Calculated properties

| Compound | Space group | Theory | Calculated smallest direct gap [eV] | measured |
|---|---|---|---|---|
| fluorite-type barium difluoride | - | GW (G0W0 from PBE) | 9.517 | smallest direct gap 11.0 eV (fluorite, single crystal, Γ15-Γ1 interband transition, above exciton peak, reflection spectra) |
| stishovite (silicon dioxide) | P4$_2$/mnm | GW (G0W0 from LDA) | 8.012 | optical gap 8.75 eV (single crystal, 290 K, optical absorption threshold) |